HSE06 hybrid DFT predicts that Ga2Al8P4Sb5As [C2, no. 5] (+2% biaxial strain in the (001) plane) has a lattice constant a of 5.942 Å, a lattice constant b of 29.82 Å, a lattice constant c of 5.715 Å, a density of 3.814 g/cm³, a mean distance to the nearest neighbour of 2.497 Å and a shortest distance from Ga to its first shell of neighbours of 2.454 Å.

r2SCAN meta-GGA gives C12H4F4Cl2O2 [P-1, no. 2] (at 2 GPa) a theoretical smallest direct gap of 1.358 eV.

DFT-LDA predicts that Ru2Al3 [I4/mmm, no. 139] (at 7.5 GPa) has a density of states within about 0.2 eV of the Fermi level of 0.257 states/eV per atom.

r2SCAN meta-GGA gives CdY2Cu2 [P4/mbm] a volume of 21.0 Å³ per atom.

PBEsol+DMFT gives FeCo8 [I4/mmm, no. 139] a largest lasting moment of a d shell in the paramagnet of 1.689 μB, a largest instantaneous moment of a d shell of 2.342 μB and a mass enhancement of the quasiparticles of 2.306.

LDA (VWN) predicts that NbAs [I41md] has a theoretical band gap of 0.00 eV. Experiment gives it a band gap of 0 eV (a metal, no gap).

r²SCAN+rVV10 predicts that C7H6N4Se [P-1, no. 2] has an energy of formation of 0.12 eV per atom.

GGA-PBEsol predicts that Mn2AlPt [P4/mmm] (remark: not the ground state) has a theoretical band gap of 0.00 eV.

r2SCAN meta-GGA gives V5CoSi2 [P-4m2, no. 115] (+1.2% uniaxial strain along [110]) a lattice constant a of 4.628 Å, a lattice constant c of 4.625 Å, a density of 6.201 g/cm³, a mean distance to the nearest neighbour of 2.378 Å, a shortest distance from Si to its first shell of neighbours of 2.575 Å and a longest distance from Si to its first shell of neighbours of 2.599 Å.

PET-OMat-S+D3(BJ) (machine-learned potential) predicts that Ga2SSeTe [Pm, no. 6] has a volume of 24.4 Å³ per atom.

HSE06 hybrid DFT predicts that Cu4CoSn2S7 [C2, no. 5] (remark: not the ground state) has a lattice constant a of 12.16 Å, a lattice constant b of 5.445 Å, a lattice constant c of 8.601 Å, a density of 4.564 g/cm³, a mean distance to the nearest neighbour of 2.331 Å and a β of the conventional cell of 98.04 °.

MS-PBEl gives Nb2MoS2Se4 [P3m1] (+2.4% uniaxial strain along [11-20], other dimensions held) a density of states within about 0.2 eV of the Fermi level of 0.575 states/eV per atom.

r2SCAN meta-GGA predicts that L10 NbIr (-2% uniaxial strain along [001]) has a reflectance at 589 nm of 54.80 %, a refractive index at 193 nm of 1.403 and an extinction coefficient at 193 nm of 2.848.

HSE06 hybrid DFT predicts that Hf7AlC2N2 [Pmm2] (+3% biaxial strain in the (001) plane, other dimensions held) has a theoretical band gap of 0.00 eV.

r²SCAN+D3(BJ) gives In4Ga4Se7Te [P3m1, no. 156] a lattice constant a of 3.925 Å, a lattice constant c of 33.23 Å, a density of 5.313 g/cm³ and a mean distance to the nearest neighbour of 2.578 Å.

GGA-PBEsol predicts that Cr4GeC2As [P-6m2] has an energy of formation of -0.16 eV per atom.